formula, symmetry, system, theory, remark, result, lab value
Te2SeSO8, Cm, "ε = +1% along [010], all other strain components zero", evGW0@r2SCAN, -, computed smallest direct gap 4.822 eV, -
ZnMnAgAsTe4, I-4, -, AM05, doubtful, mean electron mass 2.76 electron masses, -
copper indium diselenide, C2/m, -, HSE, doubtful: it includes the strain energy of another functional's geometry, energy of formation -0.35 eV per atom, CuInSe2 (I-42d): formation enthalpy = -200 kJ/mol
IrCdCsCl6, P312, -, GGA-PBEsol, doubtful, mean electron mass 3.01 electron masses, -
Ag2AuPdSi6, P2, -, GGA-PBEsol, -, volume 16.4 Å³ per atom, -
AlMo5Nb6, Immm, -, r²SCAN, -, lattice constant a 4.533 Å; lattice constant b 6.475 Å; lattice constant c 13.67 Å; density 8.805 g/cm³; mean distance to the nearest neighbour 2.764 Å, -
Sn2Al2AgLiSe8, Imm2, -, GW (G0W0 from PBEsol), -, computed band gap 0.59 eV, -
Cu4Mg2SiGeS6Se2, Cm, 10 GPa, DSH, -, computed smallest direct gap 2.970 eV, -
InTlSe, C2/m, biaxially strained by +0.5% in the (001) plane, TM, -, density of states within about 0.2 eV of the Fermi level 0.201 states/eV per atom, -
Ti2NbZr3Ge4, Amm2, biaxially strained by +0.8% in the (100) plane, r²SCAN, -, "density of states within about 0.2 eV of the Fermi level 0.737 states/eV per atom; energy relative to the unstrained cell 1.660 meV/atom; mean in-plane stress, positive in tension 1.945 GPa", -
Al4Ti3, I4/mmm, -, AM05, -, density of states within about 0.2 eV of the Fermi level 0.783 states/eV per atom, -
Bi4S3Te3, Cm, -1.5% biaxial strain in the (0001) plane, r2SCAN+D3(BJ), -, mean electron mass 0.24 electron masses, -
C9H7P3, P-1, "+2% biaxial strain in (001), no Poisson relaxation", r2SCAN+D3(BJ), doubtful, mean electron mass 1.77 electron masses, -
Mn2TiSe6, P-3m1, -, rev-vdW-DF2, -, net moment 0.61 μB per atom, -
Ga5InFe2Y8, I4/mmm, -, r²SCAN, -, density 5.849 g/cm³; mean distance to the nearest neighbour 3.075 Å; lattice constant a 5.033 Å; lattice constant c 28.84 Å; mean distance from the Y site to its first shell of neighbours 3.279 Å, -
NiKO6I, P312, +2.4% axial strain in the [0001] direction, SCAN, -, median energy of the optical transitions 4.506 eV, -
RhCoMnHf, F-43m, -0.5% axial strain in the [001] direction, r²SCAN, -, net moment 1.27 μB per atom, -
CuAgPS4, I-4, biaxially strained by +0.75% in the (001) plane, MACE-MPA-0 (machine-learned potential), -, volume 22.1 Å³ per atom, -
ZrNi2Si2, I4/mmm, -, r²SCAN, -, volume 13.6 Å³ per atom, volume = 13.61 Å³/atom (diffraction)
VNi2AuS4, P-42m, using the AgNi2VS4 cell parameters, N12, -, computed band gap 0.00 eV, -
LaAgSe2, R-3m, -, r²SCAN, -, energy of formation -1.46 eV per atom, -
AuCo4, I4/m, magnetic ordering: ferromagnetic, GGA-PBEsol, -, volume 11.7 Å³ per atom, -
CePdAs2, P4/nmm, -, GGA-PBEsol, -, volume 19.3 Å³ per atom, -
AgGaSO, Pc, P1 order with 50% unlike pairs, HSE, doubtful, extinction coefficient at 589 nm 0.044, -
ZnFe2Co, P4mm, -, MACE-MPA-0 (machine-learned potential), without LO-TO splitting, top optical phonon 226 cm⁻¹, -
SrAg2Se2, C2/c, -, DFT-LDA, -, hole mass (harmonic mean over directions) 0.586 m_e, -
Co2IrNb, Amm2, -2% axial strain in the [010] direction, SevenNet-0 (machine-learned potential), -, "energy relative to the unstrained cell 2.803 meV/atom; uniaxial stress, positive in tension -3.418 GPa", -
SbTeSe3, P21/m, at 6 GPa, PBEsol+D3, -, reflectance at 589 nm 60.12 %; refractive index at 589 nm 4.497; extinction coefficient at 589 nm 3.859; refractive index at 193 nm 1.218; extinction coefficient at 193 nm 1.702, -
C18H10Br2N2O4, P21/c, at 1 GPa, r2SCAN+rVV10, -, volume 10.3 Å³ per atom, "C18H10Br2N2O4 (P21/c) at ambient pressure: volume = 11.16 Å³/atom (300 K, diffraction)"
TiP, Fm-3m, -, GAM, -, density of states within about 0.2 eV of the Fermi level 0.625 states/eV per atom; mean Fermi velocity 5.313 10⁵ m/s; shear modulus (Hill average) 77.87 GPa; Young's modulus (Hill average) 194.9 GPa; elastic constant C11 326.2 GPa; elastic constant C12 32.72 GPa, -
ZnSbSe2I, C2/m, -, GGA-PBEsol, -, mean electron mass 0.26 electron masses, -
Ca2GeS4, P2_1/m, -, revPBE0, -, computed band gap 4.12 eV, -